First-principles data

sphalerite-type cadmium telluride (110), t_film = 9.2 Å | r2SCAN | electron affinity: 3.60 eV; vs experiment: CdTe (F-43m): electron affinity 4.28 eV (p-type)
RuO₂ (ruthenium(IV) oxide), slab cut parallel to the (100) plane, thickness t ≈ 9 Å | PBEsol | work function: 5.66 eV
SnCuO₂ (Pm, monoclinic), neutral copper vacancy defect (v(Cu)) (site 1 of 3), supercell size: 24 atoms, reference: pure elements | WC (remark: doubtful: it includes the strain energy of another functional's geometry) | defect formation energy: 1.19 eV
chalcopyrite copper indium diselenide (I4̄2d, tetragonal), aluminum-on-indium substitution (Al(In)), 1-in-8 replacement | PBEsol | substitution energy: -0.68 eV
Li₂ZnGe (110) (F4̄3m, cubic), t_film = 4.3 Å | PBEsol (remark: doubtful) | density of states within about 0.2 eV of the Fermi level: 0.126 states/eV per atom
ordered InAs₀.₅Sb₀.₅ (P3m1, trigonal), neutral interstitial indium (Inᵢ), supercell size: 36 atoms, reference: pure elements | r2SCAN (remark: doubtful: it includes the strain energy of another functional's geometry) | defect formation energy: 1.22 eV
vacancy-ordered double perovskite cesium tin(IV) chloride | PBE0@PBE | calculated widest gap near the Fermi level: 4.731 eV | calculated gap between filled and empty levels: 4.731 eV; vs experiment: optical gap 4.39 eV (powder, UV-vis absorption edge)
PtCoO2 (R-3m), (11-20) surface, 5.6 Å film | PBEsol | mean distance to the nearest neighbour: 1.879 Å | distance between the film's outermost nuclei: 4.248 Å | shortest distance between two atoms: 1.825 Å
NbMo (Cmmm) | WC | density of states within about 0.2 eV of the Fermi level: 0.625 states/eV per atom | mean Fermi velocity: 7.527 10⁵ m/s
GeTiO₄ (P4̄2₁m, tetragonal), niobium-on-titanium substitution (Nb(Ti)), 1-in-4 replacement | AM05 (remark: doubtful: it includes the strain energy of another functional's geometry) | substitution energy: 1.83 eV
A-type yttria (112̄0), t_film = 9.2 Å | LDA | ionization energy: 4.57 eV
ordered KSnAs₀.₅Sb₀.₅ (112̄0) (P3m1, trigonal), t_film = 6.5 Å | PBE0@PBE | calculated smallest direct gap: 1.406 eV
ordered Cd₀.₇₅Zn₀.₂₅S₀.₇₅Se₀.₂₅ (Pm, monoclinic) | PBEsol | lattice constant a: 6.676 Å | lattice constant b: 4.090 Å | lattice constant c: 7.090 Å
LiTiO2 (P4/mmm), (110) surface, 10.5 Å film | PBEsol | work function: 2.35 eV
Mg3ZnO4 (Cmmm), neutral Zn vacancy, 32-atom cell, from the pure elements | r2SCAN | defect formation energy: 5.82 eV
ordered In₀.₂₅Ga₀.₅Al₀.₂₅As (P3m1, trigonal), neutral arsenic vacancy defect (v(As)) (next to 3 Ga and 1 In), 32 atoms/cell | PBEsol | mean outward shift of the defect site's first shell of neighbours: -0.273 Å | largest shift of a host atom: 1.099 Å
corundum-type In2O3 (R-3c), Zr substituting for In, 1 in 12 | PET-OMat-S (machine-learned potential) | substitution energy: -4.46 eV
ordered Hf₀.₁₂₅Zr₀.₁₂₅Ti₀.₇₅N (P2/m, monoclinic) | PBE | energy of formation: -1.71 eV/atom
ordered Ga₀.₈Al₀.₂Sb (Imm2, orthorhombic) | PBE | energy of formation: -0.16 eV/atom
2H-tin disulfide (P3̄m1, trigonal), 2D sheet, 2-layer stack | HSE06 | ionization energy: 7.31 eV; vs experiment: SnS2 (P-3m1): ionisation energy 6.44 eV (single crystal, 300 K, slight surface contamination, possible band bending, XPS)
MnFeNi₂ (100) (I4̄m2, tetragonal), t_film = 3.6 Å | PBEsol (remark: doubtful: it includes the strain energy of another functional's geometry) | surface energy: 2.65 J/m2
TiBiFe₂O₆ (R3, rhombohedral) | SevenNet-l3i5 (machine-learned potential) (remark: not the ground state) | volume: 12.2 Å³/atom
ScAlN2 (P3m1) | HSE03 | calculated widest gap near the Fermi level: 3.854 eV | calculated gap between filled and empty levels: 3.854 eV
CoGa₃ (P4₂/mnm, tetragonal) | PBEsol | energy of formation: -0.31 eV/atom; vs experiment: formation enthalpy -117.6 kJ/mol, or -0.3047 eV/atom (powder, 298 K, direct synthesis calorimetry)